compound & symmetry & system & theory & calculated energy gap [eV] & measured \\
\hline
LaMn2GeSi & I4mm & - & HSE06 & 0.00 & - \\
InHgPdBa & R3m & - & HSE06 & 0.00 & - \\
Ta3C2P & P6_3/mmc & constrained to the Zr3C2P lattice & HSE12s & 0.00 & - \\
W2B & I4/mcm & - & r²SCAN & 0.00 & band gap 0 eV (a metal, no gap) \\